Computed values

- Fe5Co5PtNi in Imm2, no. 44, -0.5% biaxial strain in the (001) plane: DFT (PBEsol) net magnetization 1.9 Bohr magnetons per atom
- Ti2Pt3 in Cmcm, no. 63, on the lattice of Ti2Ni3: BEEF-vdW density of states within about 0.2 eV of the Fermi energy 0.744 states/eV per atom
- NiPtBi2O8 in P2/m, no. 10: PBEsol+DMFT theoretical energy gap 0.0 eV
- HfZrSnS6 in R-3, no. 148: rev-vdW-DF2 E_f -1.3 eV/atom
- MgSc2SiO6 in P-6m2: optPBE-vdW E_f -3.2 eV/atom
- SrPd2In in Pmmn, no. 59: DFT (PBEsol) density of states within about 0.2 eV of the Fermi energy 0.363 states/eV per atom, relative energy vs. the P63/mmc polymorph 2.93 meV/atom
- AgBiSiSe4 in I-4: r2SCAN meta-GGA directionally averaged hole effective mass (harmonic mean) 0.485 m_e
- La2Cu4GeSb3 in P-4m2, no. 115: mBEEF E_f -0.6 eV/atom
- TiPd2 in I4/mmm, at 5 GPa: AM05 theoretical energy gap 0.0 eV
- CuPt-ordered In2AsSb in R3m, no. 160: HSE06 hybrid DFT (remark: doubtful: it includes the strain energy of another functional's geometry) E_f -0.3 eV/atom
- SnSi2 in P6/mmm, no. 191: DFT (PBEsol) E_f 0.4 eV/atom
- Nb2Pb in I4/mmm, no. 139: DFT-LDA V/N 19 Å^3/atom
- orthorhombic antiperovskite Sr3SiO, +2.25% shear strain between [010] and [001]: MS0 theoretical direct band gap 0.761 eV; vs experiment: unstrained Sr3SiO (Pnma): band gap = 0.84 eV (powder, diffuse reflectance)
- Y3PdIn5 in P-62m, no. 189: DFT (PBEsol) V/N 23 Å^3/atom
- CuGaP2Se6 in P-31c, no. 163: HSE06+D3 theoretical energy gap 1.3 eV
- CaZrO3 in P4/mbm: r2SCAN meta-GGA V/N 13 Å^3/atom; vs experiment: CaZrO3 (Pm-3m): volume = 12.99 Å³/atom (diffraction)